Computed values

According to DFT (PBEsol), the (100) face of MnLaAs (space group P4/nmm) (6.0 Å slab) has an electron work function of 2.71 eV.
At the DFT (PBE) level, the (010) face of NiPtGeSi (space group P2₁/m) (7.2 Å slab) shows an electron work function of 4.70 eV.
According to optB88-vdW, the (101) face of Ga₄Ti₂Y (space group I4/mmm) (8.3 Å slab) has an electron work function of 4.34 eV.
At the DFT (PBE) level, the (010) face of NiCoGeSi (space group Pmc2₁) (17.5 Å slab) shows an electron work function of 4.31 eV.
According to DFT (PBEsol), the (001) surface of rock-salt HfN (space group Fm-3m) (6.7 Å film) has an electron work function of 2.33 eV. When HfN (Fm-3m) is measured, the work function is 3.7 eV.
At the DFT (r2SCAN) level, the (101) face of Cu₂SrAs₂ (space group I4/mmm) (11.6 Å slab) shows an electron work function of 4.79 eV.
According to DFT (LDA), I substituting for S (next to 1 Pt and 2 Zr) in a sheet of ZrPtS2Se2 (25% I) (remark: doubtful) has an electron work function of 5.46 eV.
At the DFT (r2SCAN) level, the (10-11) surface of Ni3S2 (space group R32) (12.2 Å film) shows an electron work function of 4.68 eV.
According to DFT (PBE), the (010) face of ordered NiGe₀.₅Si₀.₅ (space group Pmc2₁) (5.7 Å slab) has an electron work function of 4.41 eV.
At the DFT (LDA) level, a free-standing 2D crystal of SnCuO₂ (space group P4mm) (3L) (remark: doubtful: the k-mesh, or the interpolation on it, may be too coarse) shows an electron work function of 5.29 eV.
According to PW91, the (11-20) face of MoHfN₂ (space group P-6m2) (5.4 Å slab) has an electron work function of 3.21 eV.
At the DFT (PBE) level, the (100) face of tetragonal rutile VO₂ (6.9 Å slab) (remark: doubtful) shows an electron work function of 5.39 eV. In the lab, VO2 (P21/c) shows a work function of 4.81 eV.
According to DFT (PBEsol), the (11-20) face of PdRuSi₄ (space group R-3m) (8.0 Å slab) (remark: doubtful: the cells may differ in a second way, such as a distortion that only some of them made, so their differences needn't come from the stated change) has an electron work function of 4.84 eV.
At the PBE+D3 level, the (110) surface of SrZn2Ag (space group P4/mmm) (12.1 Å film) shows an electron work function of 2.94 eV.
According to DFT (PBEsol), a (110) surface slab of NiMo (approximately 11 Å thick, {100} in cubic notation, with silver replacing the outermost nickel) has an electron work function of 4.78 eV.
According to DFT (r2SCAN), the (111) face of cubic PdSe₂ (3.6 Å slab) has an electron work function of 5.29 eV. In the lab, PdSe2 (puckered pentagonal layered, Pbca) shows a work function of 4.88 eV (film, 20 layers, Kelvin probe force microscopy).